Calculated properties

strontium tin fluoride SrSnF6 (space group P312, no. 149) | SevenNet-l3i5 (machine-learned potential) (remark: without LO-TO splitting) | highest optical phonon frequency at Γ: 541 cm⁻¹
δ′-NbN (space group P63/mmc), -1.6% uniaxial strain along [0001] | DFT (PBEsol) (remark: without LO-TO splitting) | highest optical phonon frequency at Γ: 680 cm⁻¹
K2CdBr2Cl2 (space group C2/m), -0.75% biaxial strain in the (001) plane | DFT (LDA) (remark: without LO-TO splitting) | highest optical phonon frequency at Γ: 241 cm⁻¹
yttrium cobalt oxide Y6CoO12 (space group R-3, no. 148) | SevenNet-l3i5 (machine-learned potential) (remark: without LO-TO splitting) | highest optical phonon frequency at Γ: 583 cm⁻¹
Cr2Ir intermetallic (space group Cmcm, no. 63) | hybrid DFT (HSE06) (remark: without LO-TO splitting) | highest optical phonon frequency at Γ: 307 cm⁻¹
NiBi2 (space group C2/m) | hybrid DFT (HSE06) (remark: without LO-TO splitting) | highest optical phonon frequency at Γ: 207 cm⁻¹
ThCr2Si2-type SrCo2Si2 | DFT (r2SCAN) (remark: without LO-TO splitting) | highest optical phonon frequency at Γ: 401 cm⁻¹
Sc3AsS2Se4 (space group Cm, no. 8), +2.25% uniaxial strain along [010], other dimensions held | r²SCAN+D3(BJ) (remark: without LO-TO splitting) | highest optical phonon frequency at Γ: 322 cm⁻¹
Ti2GeO (space group R3m, no. 160) | MACE-MPA-0 (machine-learned potential) (remark: doubtful: it relaxed to a cell whose proportions differ from the given one's by over 8%; without LO-TO splitting) | highest optical phonon frequency at Γ: 341 cm⁻¹
PtIr2Cu3 intermetallic (space group P-6m2, no. 187), +2.25% biaxial strain in the (0001) plane | MACE-MPA-0 (machine-learned potential) (remark: without LO-TO splitting) | highest optical phonon frequency at Γ: 211 cm⁻¹
Mg5Y intermetallic (space group Cmmm, no. 65), +3.6% shear strain between [001] and [100] | DFT (r2SCAN) (remark: without LO-TO splitting) | highest optical phonon frequency at Γ: 246 cm⁻¹
Nb5Cr intermetallic (space group Cmmm, no. 65), at 5 GPa | DFT (PBEsol) (remark: without LO-TO splitting) | highest optical phonon frequency at Γ: 257 cm⁻¹
cesium lithium indium chloride Cs2LiInCl6 (space group P-3m1, no. 164), +1.5% uniaxial strain along [1-100], other dimensions held | PET-OMat-S (machine-learned potential) (remark: without LO-TO splitting) | highest optical phonon frequency at Γ: 308 cm⁻¹ [measured: unstrained Cs2LiInCl6 (R-3m): highest zone-centre phonon 321 cm⁻¹ (powder, Raman)]
titanium zirconium nitride Ti2Zr2N3 (space group C2/m, no. 12) | MACE-MPA-0 (machine-learned potential) (remark: without LO-TO splitting) | highest optical phonon frequency at Γ: 505 cm⁻¹
Ag2Al2S3Se (space group C2) | DFT (r2SCAN) (remark: without LO-TO splitting) | highest optical phonon frequency at Γ: 438 cm⁻¹
ordered Si0.5Sn0.5 (space group Pnnm, no. 58) | DFT (PBEsol) (remark: without LO-TO splitting) | highest optical phonon frequency at Γ: 454 cm⁻¹
strontium silver antimonide Sr2AgSb (space group R-3m, no. 166) | DFT (r2SCAN) (remark: without LO-TO splitting) | highest optical phonon frequency at Γ: 117 cm⁻¹
PtPd2 intermetallic (space group Cmcm, no. 63) | DFT (PBEsol) (remark: without LO-TO splitting) | highest optical phonon frequency at Γ: 223 cm⁻¹
MgZn5O6 (space group P-3m1), -0.5% uniaxial strain along [0001] | DFT (PBEsol) (remark: without LO-TO splitting) | highest optical phonon frequency at Γ: 592 cm⁻¹
YAlCO (space group P63mc, no. 186) | DFT (r2SCAN) (remark: without LO-TO splitting) | highest optical phonon frequency at Γ: 797 cm⁻¹
CaZn2In intermetallic (space group P4/mmm, no. 123), on the lattice of CaAu2In | DFT (r2SCAN) (remark: without LO-TO splitting) | highest optical phonon frequency at Γ: 204 cm⁻¹
Zr3Ga intermetallic (space group Pm-3n, no. 223) | DFT (PBEsol) (remark: without LO-TO splitting) | highest optical phonon frequency at Γ: 247 cm⁻¹
C40 TiSi2 (space group P6222, no. 180) | DFT (PBEsol) (remark: without LO-TO splitting) | highest optical phonon frequency at Γ: 393 cm⁻¹
Zr2PbAsTe2 (space group P-4m2, no. 115) | HSE06+D3(BJ) (remark: without LO-TO splitting) | highest optical phonon frequency at Γ: 228 cm⁻¹
ZrPdIn intermetallic (space group Cmcm, no. 63) | MACE-MPA-0 (machine-learned potential) (remark: without LO-TO splitting) | highest optical phonon frequency at Γ: 162 cm⁻¹
calcium carbide CaC2 (space group P42/mnm, no. 136) | rev-vdW-DF2 (remark: without LO-TO splitting) | highest optical phonon frequency at Γ: 1896 cm⁻¹ [measured: CaC2 (I4/mmm): highest zone-centre phonon 1864 cm⁻¹ (powder, Raman at room temperature)]
Sr2ZnCdO2S2 (space group Cm, no. 8) | DFT (PBEsol) (remark: without LO-TO splitting) | highest optical phonon frequency at Γ: 518 cm⁻¹
magnesium lanthanum nickel antimonide MgLaNi2Sb2 (space group P-3m1, no. 164), on the lattice of MgLaNi2As2 | hybrid DFT (HSE06) (remark: without LO-TO splitting) | highest optical phonon frequency at Γ: 327 cm⁻¹
Ag2In intermetallic (space group Fd-3m, no. 227) | DFT (PBEsol) (remark: without LO-TO splitting) | highest optical phonon frequency at Γ: 249 cm⁻¹
sodium gallium arsenide NaGaAs (space group C2/m, no. 12) | PBEsol+D3 (remark: without LO-TO splitting) | highest optical phonon frequency at Γ: 274 cm⁻¹
yttrium scandium sodium oxide Y2ScNa3O6 (space group C2/m, no. 12), on the lattice of Y2ScCu3O6 | DFT (r2SCAN) (remark: without LO-TO splitting) | highest optical phonon frequency at Γ: 776 cm⁻¹
LaCoBN (space group P4/nmm, no. 129) | MACE-MPA-0 (machine-learned potential) (remark: without LO-TO splitting) | highest optical phonon frequency at Γ: 837 cm⁻¹